Ga3CsSe5 [P2_1/c, monoclinic] by DD-r²SCANH with spin-orbit coupling -> computed band-gap energy 3.64 eV
Al2CuNaTe4 [I-42m, tetragonal] by r²SCAN+rVV10 -> D_calc 4.50 g cm⁻³, ΔE vs. competing phases 84 meV atom⁻¹, cohesion energy 3.37 eV/atom
Pb3GaInTl [P4/nmm, tetragonal] by r2SCAN -> magnetic moment 0.00 μB/atom
Sr2IrO4 [P-62m] by r2SCAN (remark: the magnetic order is undecided) -> maximum atomic magnetic moment μ_max 0.46 μB, magnetic polarization J 0.04 T, energy of the lowest non-ferromagnetic order relative to the ferromagnetic state -4 meV per magnetic atom; vs observed: Sr2IrO4 (I41/acd): saturation moment per atom 0.02 μB (weak ferromagnetic net moment from canted spins); Sr2IrO4 (tetragonal layered perovskite, I41/acd): ordered moment 0.208 μB (single crystal, for Ir, 4 K, single-crystal neutron diffraction)
Mg3GeTe4 [R-3m, rhombohedral] by r²SCAN+rVV10 -> E_form -0.74 eV/atom
ordered Hg0.75Cd0.25O [I-42m, tetragonal], (110) surface by r2SCAN -> surface energy per unit area 0.37 J m-2
Cu3LiGe2O6 [C2/m, monoclinic] by r2SCAN -> shear modulus of elasticity 69 GPa, Young's modulus E 180 GPa
SnHgSe2 [P3m1, trigonal] by r²SCAN+rVV10 -> magnetic moment 0.00 μB/atom